Simulation summary

Within PBEsol+D3(BJ), a nanosheet of Sb2Te3 (R-3m) (3L) is found to have a theoretical smallest direct gap of 0.251 eV.

Within HSE06@PBE, ordered Cd0.5Hg0.5S(11-20) surface (R3m) (film 4.1 angstroms in thickness) is found to have a theoretical smallest direct gap of 2.486 eV.

Within DFT (LDA), ordered Sc0.5Al0.5N(11-20) surface (P3m1) (film 8.3 angstroms in thickness) is found to have a theoretical smallest direct gap of 2.223 eV.

A nanosheet of Sn4TeS3Se4 (P3m1) (1L nanosheet) was studied in HSE06@PBE, where its theoretical smallest direct gap equals 1.379 eV.

The (110) surface of chalcopyrite InGaP2 (I-42d) (6.0 Å film) was studied in HSE06@PBE, where its theoretical smallest direct gap equals 1.429 eV. In the lab, bulk InGaP2 (alloy, F-43m) shows a band gap of 1.9 eV (295 K).

A nanosheet of Sb2Se3 (Pnma) (1L nanosheet) was studied in PBE+D3, where its theoretical smallest direct gap equals 0.867 eV. As measured, bulk Sb2Se3 (orthorhombic, Pnma) has a smallest direct gap of 1.17 eV (298 K).

Within DFT (LDA), HfZrN2Cl2 (R3m) is found to have a theoretical smallest direct gap of 2.218 eV.

rutile HfO2(001) surface (P4_2/mnm) (film 6.4 angstroms in thickness) was studied in HSE06@PBE, where its theoretical smallest direct gap equals 5.892 eV. When bulk HfO2 (phase not stated) is measured, the smallest direct gap is 5.9 eV.

ordered In0.75Ga0.25N(010) surface (Cm) (film 6.9 angstroms in thickness) was studied in PBEsol+D3(BJ), where its theoretical smallest direct gap equals 0.862 eV.

Ca2NF(11-20) surface (R-3m) (film 7.1 angstroms in thickness) was studied in PBEsol+D3(BJ), where its theoretical smallest direct gap equals 0.997 eV.

Within r2SCAN+D3(BJ), a nanosheet of BiSbSe3 (R3m) (1L nanosheet) is found to have a theoretical smallest direct gap of 1.278 eV.

Within MS2, Si3Ge2Sn (Imm2) is found to have a theoretical smallest direct gap of 0.640 eV.